Compound  Space group  Theory  Remark  ΔHf [eV/atom]  observed
Ca2LaSiP  P4mm  DFT (PBEsol)  -  -0.36  -
rh-indium oxide  -  DFT (PBEsol)  doubtful: it includes the strain energy of another functional's geometry  -1.66  formation enthalpy = -925.92 kJ/mol (α, 298 K)
sodium bismuth titanate (NaBiTi2O6)  P4/mmm  DFT (r2SCAN)  doubtful: it includes the strain energy of another functional's geometry  -2.57  -
ZrVRe  Imma  DFT (PBE)  doubtful: it includes the strain energy of another functional's geometry  -0.36  -
Sr2ZrTiO6  P4mm  MS2  doubtful: it includes the strain energy of another functional's geometry  -3.39  -
B3Al3N4P2  Cm  DFT (PBEsol)  -  -0.71  -
ordered Hf0.25Ti0.75O2  P3m1  DFT (PBE)  -  -3.11  -
RhAg2Cu2Al5  Cm  SevenNet-l3i5 (machine-learned potential)  -  -0.29  -
InGaN2  Cm  DFT (PBEsol)  -  -0.24  -
γ-silicon nitride  Fd-3m  DFT (PBE)  doubtful  -0.87  formation enthalpy = -776 kJ/mol (powder, oxide melt drop solution calorimetry)
Fe2Co2SbAs  F-43m  DFT (PBE)  -  -0.03  -
ordered Hf0.5Zr0.5Br4  P2  PBE+D3(BJ)  -  -1.63  -
silicon carbide (SiC)  P3m1  optB88-vdW  -  0.49  SiC (F-43m): formation enthalpy = -0.379 eV per atom (give or take 0.033, at 298 K)
Ge2V2Te5  P-3m1  DFT (LDA)  doubtful: it includes the strain energy of another functional's geometry  -0.05  -
anti-Ruddlesden-Popper Ba4Sb2O  -  RPBE  -  -1.63  -
ordered CsCl0.6Br0.4  Immm  DFT (PBE)  doubtful: it includes the strain energy of another functional's geometry  -1.95  -